formula & symmetry & system & method & remark & result & experiment \\
\hline
Ag & Fm-3m & (111) surface, 4.8 Å film & DFT-PBE & - & mean distance to the nearest neighbour 2.930 Å; distance between the film's outermost nuclei 2.431 Å; shortest distance between two atoms 2.930 Å & - \\
cubic GaAs & - & - & DFT-PBE & - & volume 24 Å³ per atom & volume 22.59 Å³/atom (diffraction) \\
NiRuSi4 (1 0 1) surface & P4/mmm & 12.8 Å thick & DFT-PBE & - & surface energy 1.0 J/m² & - \\
RuB2-type OsB2 & - & Pt on the Os site, 1 of 8 replaced & DFT (r2SCAN) & doubtful: it includes the strain energy of another functional's geometry & substitution energy 1.8 eV & - \\
Al3GaO6 (11-20) surface & R-3 & 7.3 Å thick & DFT-PBEsol & - & electron affinity 4.3 eV & - \\
Al2PtCo (0 0 1) surface & P21 & 9.4 Å thick & DFT-PBEsol & - & work function 4.7 eV & - \\
AlGaO3 & Cm & - & vdW-DF-C09 & - & volume 10 Å³ per atom & - \\
MoW5 (0 1 0) surface & Cmmm & 9.0 Å thick & DFT-PBE & - & surface energy 3.2 J/m² & - \\